We ran GGA-PBEsol on GeHf<sub>3</sub> (space group I-4, No. 82) and found that its ΔE<sub>f</sub> is -0.51 eV atom⁻¹.
When a (110)-oriented rutile vanadium dioxide surface (slab: large) is calculated with r²SCAN, the ΔE<sub>ads</sub>(CO) at the r²SCAN level is -0.35 eV.
As measured, TaSe2 (P63/mmc) has a volume of 21.75 Å³/atom (diffraction). We ran r²SCAN+rVV10 on 4Hb-TaSe2 (space group P63/mmc) and found that its average volume per atom is 22.0 Å^3/atom.
When Nb<sub>11</sub>Pd (space group P4/mmm, No. 123) is calculated with r²SCAN, the density is 8.82 g/cm^3, the cohesion energy is 6.31 eV atom⁻¹ and the density of states at the Fermi level is 0.90 per eV per atom.
We ran r²SCAN+U on AlCrMoO<sub>6</sub> (space group P4<sub>2</sub>nm, No. 102) and found that its bulk modulus B is 229 GPa.
We ran r²SCAN+rVV10 on BaO<sub>4</sub>Zn<sub>3</sub> (space group R-3m, No. 166) and found that its density is 5.45 g/cm^3 and its cohesion energy is 4.21 eV atom⁻¹.
When AsCaGe (space group P2<sub>1</sub>/c, No. 14) is calculated with HSE06, the calculated band gap E<sub>g</sub> is 0.00 eV.
When C<sub>2</sub>Hf<sub>4</sub>In<sub>3</sub> (space group P3m1, No. 156) is calculated with r²SCAN, the average volume per atom is 18.6 Å^3/atom.